{"compound": "calcium-ferrite-type CaGa2O4", "method": "DFT (r2SCAN)", "cell volume per atom [Å^3/atom]": 10.3, "measured": "CaGa2O4 (P21/c): volume = 13.29 Å³/atom (diffraction)"}
{"compound": "tetragonal Ba2ZnN2(101)/tetragonal Pr2O2Te(101), fit 2", "method": "r²SCAN+rVV10", "interface separation energy [J m⁻²]": 1.40, "smallest cross-interface atomic separation [Å]": 2.40, "interface dipole [eV]": -1.22}
{"compound": "hexagonal V2AlC(0001)/ε-GaSe(0001)", "method": "r²SCAN+rVV10", "smallest cross-interface atomic separation [Å]": 2.44, "interface dipole [eV]": 0.600}
{"compound": "Sc5GeTe5", "space_group": "C2/m", "method": "r²SCAN+rVV10", "E_f [eV per atom]": -1.35}
{"compound": "tetragonal MoSi2(101)/SiO2(101) [I-42d], fit 3", "method": "r²SCAN+rVV10", "smallest cross-interface atomic separation [Å]": 1.67}
{"compound": "bcc Li(110)/hexagonal MnSb(10-10)", "method": "r²SCAN+rVV10", "interface separation energy [J m⁻²]": 1.87, "smallest cross-interface atomic separation [Å]": 2.75, "contact potential difference [eV]": -1.43}
{"compound": "B2 HoMg(100) contact on orthorhombic AlGaN2(010) [wurtzite (10-10)], fit 4", "method": "r²SCAN+rVV10 with HSE06 band edges", "remark": "this method failed a lab check: a barrier's change between two metals on one substrate; 4f levels left out", "Schottky barrier to the conduction band [eV]": 1.84, "Schottky barrier to the valence band [eV]": 2.55}
{"compound": "rhombohedral RbNdS2(10-14)/half-Heusler YNiSb(110)", "method": "r²SCAN+rVV10", "interface separation energy [J m⁻²]": 0.774, "smallest cross-interface atomic separation [Å]": 2.74, "interface dipole [eV]": -0.774}
{"compound": "junction between Cd0.875Zn0.125Se and Mg0.625Cd0.375Se, coherently strained to (110)-oriented GaSb", "method": "HSE06 + spin-orbit coupling", "conduction band offset ΔEc (positive if lower in Cd0.875Zn0.125Se) [eV]": 0.614, "valence band offset ΔEv (positive if lower in Mg0.625Cd0.375Se) [eV]": 0.410, "computed band gap Eg of Cd0.875Zn0.125Se [eV]": 1.40, "computed band gap Eg of Mg0.625Cd0.375Se [eV]": 2.42}
{"compound": "C15 LuIr2(110)/fluorite CaF2(110)", "method": "r²SCAN+rVV10", "remark": "this method failed a lab check: work of separation", "interface separation energy [J m⁻²]": 1.23}
{"compound": "monoclinic Pt3Si(10-1)/orthorhombic PtO2(100)", "method": "r²SCAN+rVV10", "remark": "this method failed a lab check: work of separation", "interface separation energy [J m⁻²]": 2.80}
{"compound": "Mo3Ru gate electrode on Al2O3", "method": "DFT (r2SCAN)", "remark": "a learned potential made the glass; this method failed a lab check: effective work function on HfO₂", "effective work function (EWF) [eV]": 4.10}
{"compound": "orthorhombic NiGe(101) contact on cubic CsPbCl3(110)", "method": "r²SCAN+rVV10 with HSE06 band edges", "remark": "this method failed a lab check: a barrier's change between two metals on one substrate", "Schottky barrier to the valence band [eV]": 1.01}
{"compound": "tetragonal Sr4P2O(001)/anti-Ruddlesden-Popper Ca4P2O(001)", "method": "r²SCAN+rVV10", "interface separation energy [J m⁻²]": 0.854, "smallest cross-interface atomic separation [Å]": 2.92, "interface dipole [eV]": -0.0794}
{"compound": "In(101) on ThO2(111) (fluorite structure)", "method": "r²SCAN+rVV10", "remark": "this method failed a lab check: a work of adhesion's change between two substrates", "work of interfacial separation per unit area [J m⁻²]": 0.560, "adhesion work (no more than twice the surface energy of the metal) [J m⁻²]": 0.558, "equilibrium wetting angle θeq [deg]": 85.4}
{"compound": "R3m NiS(10-11) on R-3 ZnPtF6(11-20), fit 2", "method": "r²SCAN+rVV10", "smallest cross-interface atomic separation [Å]": 2.02, "interface dipole [eV]": -1.47}